DFT results

compound & symmetry & case & experiment & method & PBEsol band gap [eV] \\
\hline
LaCo3Al3 & P4/nmm & compare: mixture & - & DFT (PBEsol) & 0.00 \\
B1 ScS & - & compare: structure & band gap = 0 eV (a metal, no gap) & DFT (PBEsol) & 0.00 \\